Computed values

[r2SCAN] AlGa3As2Sb2 [P1], P1 order with 46% unlike pairs (remark: doubtful: it includes the strain energy of another functional's geometry): E_form = -0.32 eV atom⁻¹
[PBEsol0] Ga1 In1 N2 [Cm, #8]: calculated min. direct gap = 2.190 eV [experiment: In0.5Ga0.5N (alloy, wurtzite, P63mc): band gap 1.75 eV (film, 295 K, optical absorption)]
[LAK] Fe2 Mn1 Ni9 [Cmmm, #65], +3% biaxial strain in the (100) plane: calculated bandgap = 0.00 eV
[PBE0] TiGeSi4N8 [I-4]: calculated min. direct gap = 4.720 eV
[PBEsol] Ir1 Ru5 [P-6m2, #187], +2.4% uniaxial strain along [1-100], other dimensions held: ⟨d_NN⟩ = 2.633 Å, shortest Ru–neighbor distance in the first coordination shell = 2.619 Å, largest Ru–ligand distance in the first coordination shell = 2.745 Å
[PBEsol] O8 Si3 Sn1 [C2/m, #12], at 6 GPa: a-axis length = 8.493 Å, unit-cell edge length b = 5.656 Å, cell parameter along the c axis = 4.325 Å, theoretical density = 5.292 g/cm^3, ⟨d_NN⟩ = 1.797 Å, shortest Sn–neighbor distance in the first coordination shell = 1.997 Å
[CHGNet 0.3.0 (machine-learned potential)] Ir: isotropic aggregate V_P = 4.543 km s⁻¹, v_t (polycrystal) = 1.866 km s⁻¹, θ_D from the mean sound velocity = 257.5 K [experiment: longitudinal speed of sound 5380 m/s (fcc, 293 K), transverse speed of sound 3050 m/s (fcc), Debye temperature 420 K (cubic)]
[LDA] Al1 B5 N6 [Amm2, #38]: E_form = -1.31 eV atom⁻¹